Calculations on trigonal AlB5N6 (space group No. 156) (-2.4% biaxial strain in the (10-10) plane) with vdW-DF-C09 yield a calculated E_g of 3.27 eV.
With HSE06+D3(BJ), we obtain for Pt3TeSSe4 (space group P3m1) a calculated E_g of 0.00 eV.
With LDA, we obtain for BI3 (space group P63/m) (at 4 GPa) a calculated E_g of 1.82 eV.
With ωB97X, we obtain for orthorhombic Au4CdHgBr8 (space group No. 38) (on the lattice of Ag4CdHgBr8) a calculated E_g of 6.66 eV.
With HSE06+D3(BJ), we obtain for monoclinic C34H28N4 (space group No. 12) a calculated E_g of 1.65 eV.
With TASK, we obtain for orthorhombic aluminum titanate (space group No. 58) (on the lattice of Al2SiO5) a calculated E_g of 4.89 eV.
Calculations on monoclinic Y5ScSb6 (space group No. 12) (+1.5% biaxial strain in the (001) plane) with vdW-DF yield a calculated E_g of 0.00 eV.
Calculations on orthorhombic GaAl5As6 (space group No. 25) (+2.4% biaxial strain in the (001) plane, other dimensions held) with LDA yield a calculated E_g of 1.21 eV.
With AM05, we obtain for L12 CoPt3 (+1% biaxial strain in the (110) plane) a calculated E_g of 0.00 eV.
With AM05, we obtain for orthorhombic Ba3Sr3Zn2CdGa3 (space group No. 44) a calculated E_g of 0.00 eV.
Calculations on tetragonal WO3 (space group P4/ncc) (+2.4% uniaxial strain along [100]) with B3LYP yield a calculated E_g of 2.03 eV. As measured, unstrained WO3 (P21/c) has a band gap of 2.75 eV.
Calculations on ilmenite-type zinc metastannate (-1% uniaxial strain along [0001]) with r²SCAN0 yield a calculated E_g of 4.53 eV. Experiment gives unstrained ZnSnO3 (R-3) an optical gap of 3.7 eV (at an unstated temperature, by optical absorption).